Formula	Space group	Case	expt.	Theory	Result
triclinic copper tungstate	-	at 6 GPa	CuWO4 (triclinic, wolframite-related, P-1) at ambient pressure: band gap 2.3 eV (300 K, optical absorption)	PBEsol+DMFT	theoretical energy band gap 2.42 eV
cubic BaSnHf2O6	Fm-3m	-	-	SevenNet-l3i5 (machine-learned potential)	enthalpy of formation -2.90 eV/atom
orthorhombic In2Ga2SbTe3	Imm2	-	-	MS-PBEl	theoretical energy band gap 0.00 eV
In6TeSe2S3	P3m1	-3% uniaxial strain along [11-20]	-	HSE06+D3	theoretical energy band gap 0.52 eV
Ba3In2As2P2	Cm	-1.5% biaxial strain in the (001) plane	-	HSE06	theoretical minimum direct band gap 1.027 eV; strain energy Es 3.866 meV/atom; average in-plane normal stress (+ tensile, − compressive) -1.252 GPa
monoclinic IrNiCu2	C2/m	+2% biaxial (100) strain at constant perpendicular cell length	-	r2SCAN	near-Fermi-level density of states (DOS, window half-width ≈ 0.2 eV) 0.987 states/eV per atom; mean Fermi speed 2.834 10⁵ m/s; average in-plane normal stress (+ tensile, − compressive) 10.01 GPa
cubic Mo3Fe	Pm-3n	-	-	HSE06	atomic volume 14.8 Å3/atom
vacancy-ordered double perovskite Cs2PtBr6	Fm-3m	-	-	PBEsol+U	shear modulus (VRH average) 6.51 GPa; Hill-averaged Young's modulus 16.33 GPa; elastic constant C11 17.56 GPa; elastic constant C12 7.85 GPa; elastic constant C44 7.92 GPa
orthorhombic CaSe2	Pna21	-	-	OFR2	effective mass of electrons 0.49 m0
hexagonal Zr2S	P63/mmc	-	-	PBEsol	theoretical energy band gap 0.00 eV
rhombohedral Sb4Se3	R-3m	-	-	r2SCAN+D3(BJ)	enthalpy of formation -0.19 eV/atom
tetragonal platinum tetrafluoride	I41md	+1.5% [110] uniaxial strain, lateral dimensions fixed	-	PET-OMAD-S (machine-learned potential)	strain energy Es 0.499 meV/atom; stress along the uniaxial loading direction (positive for tension) 1.196 GPa